{"formula": "GeIBr2", "sg": "C2/m", "xc": "HSE06+D3", "atomic volume [Å^3/atom]": 42.1}
{"formula": "Bi₂Ba₂O₇", "sg": "Imma", "xc": "MS-B86bl", "remark": "doubtful: it includes the strain energy of another functional's geometry", "heat of formation [eV per atom]": -1.55}
{"formula": "Ga4Se3S", "sg": "Pm", "xc": "HSE06+D3", "theoretical band gap [eV]": 2.10}
{"formula": "Ru₆Pd", "sg": "R3̄m", "xc": "r²SCAN", "ρ [g/cc]": 12.31, "average distance from each atom to its closest neighbor [Å]": 2.644, "a-axis lattice constant [Å]": 2.684, "cell length c [Å]": 46.24, "avg. NN distance at the Pd site (12 neighbors) [Å]": 2.729}
{"formula": "Ge₃Sn₂S₂Te₃", "sg": "R3m", "xc": "PBEsol", "remark": "doubtful: the gap is so narrow that the bands may be inverted", "harmonic mean of the directional hole effective masses [m0]": 0.444}
{"formula": "CoLaO₃", "sg": "Imma", "experiment": "CoLaO3 (Pm-3m): volume = 11.15 Å³/atom (diffraction)", "xc": "PET-OMat-S (machine-learned potential)", "atomic volume [Å^3/atom]": 11.5}
{"formula": "C₂Cl₄", "sg": "P2₁/c", "case": "2 GPa", "xc": "HSE06+D3", "remark": "doubtful: two programs disagree under rev-vdW-DF2", "electron effective mass m* [m0]": 2.03}
{"formula": "In₃PAs₂", "sg": "Imm2", "case": "biaxially strained by +1.6% in the (001) plane, cell otherwise fixed", "experiment": "unstrained In3PAs2 (alloy, F-43m): band gap = 0.7 eV (0 K, transmission edge and photoluminescence)", "xc": "LDA", "theoretical band gap [eV]": 0.00}
{"formula": "Ga₂Co₄MnV", "sg": "R3m", "case": "ordered R3m structure with 25% unlike-atom pairs", "xc": "PBEsol", "density of states N(E) averaged over approximately EF ± 0.4 eV [states/eV per atom]": 0.731, "spin polarization ratio near the Fermi energy [%]": 33.88, "largest atomic spin magnetic moment [μB]": 2.932, "energy measured from that of the R3̄m ordering with an unlike-pair fraction of 100% [meV/atom]": 59.01}
{"formula": "Cd₃BeMg₂Te₆", "sg": "P3m1", "case": "-0.5% (0001) biaxial strain", "xc": "r²SCAN", "atomic volume [Å^3/atom]": 32.5}
{"formula": "RhW₅", "sg": "P4/mmm", "xc": "r²SCAN", "atomic volume [Å^3/atom]": 15.7}
{"formula": "TiSrO₃", "sg": "P4mm", "experiment": "TiSrO3 (Pm-3m): volume = 11.91 Å³/atom (diffraction)", "xc": "PBEsol+U", "remark": "doubtful", "atomic volume [Å^3/atom]": 11.9}
{"formula": "ordered Hf₀.₅Zr₀.₅Fe₂", "sg": "F4̄3m", "case": "under uniaxial strain of -2% in the [001] direction", "xc": "PBEsol", "ρ [g/cc]": 10.06, "average distance from each atom to its closest neighbor [Å]": 2.550, "shortest Hf–neighbor distance in the first coordination shell [Å]": 2.814, "longest Hf bond length in the first coordination shell [Å]": 2.980, "avg. transverse strain εT [%]": 0.731}
{"formula": "V₂MgO₅", "sg": "Cmcm", "case": "12 GPa", "xc": "HSE06", "net magnetization [μB/atom]": 0.25}
{"formula": "ordered Cs₀.₅Rb₀.₅H", "sg": "P4/mmm", "case": "-1.2% (110) biaxial strain", "xc": "PBEsol", "lowest optical phonon frequency at Γ (imaginary shown as negative) [cm-1]": 27.11, "relative permittivity εr (electronic contribution, averaged over directions)": 3.752, "zero-frequency electronic refractive index (directional average)": 1.937}
{"formula": "In₂Ag₄YCe", "sg": "P4/mmm", "xc": "SOGGA11", "theoretical band gap [eV]": 0.00}